{"compound": "Y3Ni2Ag3", "space_group": "P-62m", "system": "under biaxial strain of -2% in the (0001) plane", "method": "PBEsol", "calculated band gap [eV]": 0.00}
{"compound": "Fe5Pt4Ni", "space_group": "P4/mmm", "method": "PET-OMat-S (machine-learned potential)", "elastic constant C44 [GPa]": 107.3, "Poisson's ratio (Hill average)": 0.272, "longitudinal speed of sound in a polycrystal [km/s]": 4.424, "transverse speed of sound in a polycrystal [km/s]": 2.478, "elastic Debye temperature [K]": 345.1}
{"compound": "C2H2N6O4", "space_group": "P21/c", "system": "at 4.5 GPa", "method": "r2SCAN+D3(BJ)", "lattice constant a [Å]": 8.328, "lattice constant b [Å]": 7.442, "lattice constant c [Å]": 9.307, "density [g/cm³]": 2.244, "mean distance to the nearest neighbour [Å]": 1.219, "shortest distance from C to its first shell of neighbours [Å]": 1.083, "lab value": "C2H2N6O4 (P21/c): a = 9.213, b = 7.761, c = 10.18 Å (single crystal, 293 K, single-crystal X-ray diffraction, on the paper's own axes)"}
{"compound": "Y6ScInN8", "space_group": "P2/m", "system": "-1% biaxial strain in the (100) plane", "method": "rSCAN", "calculated band gap [eV]": 0.87}
{"compound": "Ge3H12AlN", "space_group": "R3m", "method": "mTASK", "electron effective mass [m_e]": 0.85}
{"compound": "SrPdNiBiSb", "space_group": "P4/nmm", "method": "LDA (VWN)", "density of states within about 0.2 eV of the Fermi level [states/eV per atom]": 0.536}
{"compound": "ordered CuS0.5Te0.5", "space_group": "R3m", "method": "r2SCAN", "density [g/cm³]": 5.767, "mean distance to the nearest neighbour [Å]": 2.322, "lattice constant a [Å]": 3.779, "lattice constant c [Å]": 60.09, "mean distance from the Cu site to its 4 nearest neighbours [Å]": 2.397}
{"compound": "MnSn", "space_group": "C2/m", "method": "HSE06", "volume [Å³/atom]": 22.0}
{"compound": "LaB6", "space_group": "Pm-3m", "method": "PET-MAD-S 1.6 (machine-learned potential)", "shear modulus (Hill average) [GPa]": 91.13, "Young's modulus (Hill average) [GPa]": 220.4, "elastic constant C11 [GPa]": 296.9, "elastic constant C12 [GPa]": 40.97, "elastic constant C44 [GPa]": 72.41, "Poisson's ratio (Hill average)": 0.209, "lab value": "Young's modulus = 488 GPa, C11 = 453.3 GPa (single crystal, 300 K, sound velocity), C12 = 18 GPa (single crystal, 200 K, ultrasonic), C44 = 84 GPa (single crystal, 200 K, ultrasonic), Poisson's ratio = 0.2"}
{"compound": "Mg3Nb2S8", "space_group": "C2/m", "method": "PBEsol", "hole mass (harmonic mean over directions) [m_e]": 1.048}
{"compound": "AgSbTe2", "space_group": "Amm2", "method": "WC", "transverse speed of sound in a polycrystal [km/s]": 1.607, "elastic Debye temperature [K]": 179.9, "lab value": "AgSbTe2 (alloy, Fm-3m): transverse speed of sound = 1.629 km/s (97% dense, ultrasonic pulse-echo)"}
{"compound": "CdZr3O", "space_group": "Cmcm", "method": "LDA", "remark": "doubtful: it includes the strain energy of another functional's geometry", "formation energy [eV/atom]": -1.39}
{"compound": "GePbC2", "space_group": "P3m1", "system": "under 1 GPa", "method": "r2SCAN+rVV10", "volume [Å³/atom]": 15.1}
{"compound": "Ga3TiSn2N2", "space_group": "P3m1", "method": "PBEsol", "formation energy [eV/atom]": -0.22}
{"compound": "Fe5B2Si", "space_group": "I4/mcm", "method": "r2SCAN", "density of states within about 0.4 eV of the Fermi level [states/eV per atom]": 0.559, "spin polarisation near the Fermi level [%]": -39.23, "largest spin moment on one atom [μB]": 2.492}
{"compound": "Be2Zn3SSe4", "space_group": "I-4m2", "method": "PET-MAD-S 1.6 (machine-learned potential)", "elastic constant C44 [GPa]": 51.63, "Poisson's ratio (Hill average)": 0.260, "longitudinal speed of sound in a polycrystal [km/s]": 5.086, "transverse speed of sound in a polycrystal [km/s]": 2.899, "elastic Debye temperature [K]": 354.7}
{"compound": "CoGe4", "space_group": "P3_121", "system": "at the lattice parameters of RuGe4", "method": "r2SCAN", "mean distance to the nearest neighbour [Å]": 2.480, "mean distance from the Co site to its 8 nearest neighbours [Å]": 2.509}
{"compound": "Li2NiO2", "space_group": "P-3m1", "system": "spins 120° spiral", "method": "PBEsol+U", "magnetic moment [μB/atom]": 0.00}
{"compound": "LaCuSe2", "space_group": "P6_3/mmc", "method": "SevenNet-0 (machine-learned potential)", "volume [Å³/atom]": 33.5, "lab value": "LaCuSe2 (P21/c): volume = 23.06 Å³/atom (diffraction)"}
{"compound": "B2Cl3I3", "space_group": "P-6", "system": "at 1 GPa", "method": "PET-OMAD-S+D3(BJ) (machine-learned potential)", "volume [Å³/atom]": 28.0}
{"compound": "brannerite-type ZnV2O6", "system": "under biaxial strain of +1.5% in the (010) plane", "method": "PBEsol", "hole mass (harmonic mean over directions) [m_e]": 1.286, "energy relative to the unstrained cell [meV/atom]": 1.146, "mean in-plane stress, positive in tension [GPa]": 1.288}
{"compound": "K2Cu", "space_group": "P6/mmm", "method": "SCAN+rVV10", "density of states within about 0.2 eV of the Fermi level [states/eV per atom]": 0.391, "mean Fermi velocity [10⁵ m/s]": 6.407}
{"compound": "InGeBi", "space_group": "Pnma", "method": "PBEsol", "remark": "doubtful", "density of states within about 0.4 eV of the Fermi level [states/eV per atom]": 0.456}
{"compound": "V8Nb", "space_group": "I4/mmm", "method": "MACE-MPA-0 (machine-learned potential)", "formation energy [eV/atom]": 0.02}
{"compound": "CoPd3", "space_group": "P4/nmm", "method": "PBEsol", "density of states within about 0.2 eV of the Fermi level [states/eV per atom]": 1.427, "spin polarisation near the Fermi level [%]": -28.32, "shear modulus (Hill average) [GPa]": 73.61, "Young's modulus (Hill average) [GPa]": 197.7, "elastic constant C11 [GPa]": 348.6, "elastic constant C12 [GPa]": 107.6}
{"compound": "In5AlP4Sb2", "space_group": "P3m1", "method": "r2SCAN", "shear modulus (Hill average) [GPa]": 28.94, "Young's modulus (Hill average) [GPa]": 74.66, "elastic constant C11 [GPa]": 101.1, "elastic constant C12 [GPa]": 39.88, "elastic constant C13 [GPa]": 33.22, "elastic constant C33 [GPa]": 118.7}
{"compound": "LuAu2", "space_group": "P6/mmm", "system": "+2.4% [0001] uniaxial strain", "method": "HSE06", "remark": "without LO-TO splitting", "highest zone-center phonon [cm-1]": 153}
{"compound": "CTe2", "space_group": "Pbcn", "method": "HSE06+D3", "calculated band gap [eV]": 1.60}
{"compound": "V6Pt7", "space_group": "R-3m", "method": "PBEsol", "density [g/cm³]": 14.17, "mean distance to the nearest neighbour [Å]": 2.535, "lattice constant a [Å]": 5.104, "lattice constant c [Å]": 26.05, "mean distance from the V site to its first shell of neighbours [Å]": 2.940}
{"compound": "In6TeSe2S3", "space_group": "P3m1", "method": "LDA", "calculated band gap [eV]": 0.00}
{"compound": "ScAl6GaN8", "space_group": "P3m1", "system": "+3.6% uniaxial strain along [0001], other dimensions held", "method": "PBEsol+SOC", "calculated smallest direct gap [eV]": 2.865}
{"compound": "ZrNbMn2", "space_group": "I4_1/amd", "system": "ferromagnetic (001) planes stacked antiferromagnetically", "method": "BEEF-vdW", "magnetic moment [μB/atom]": 0.00}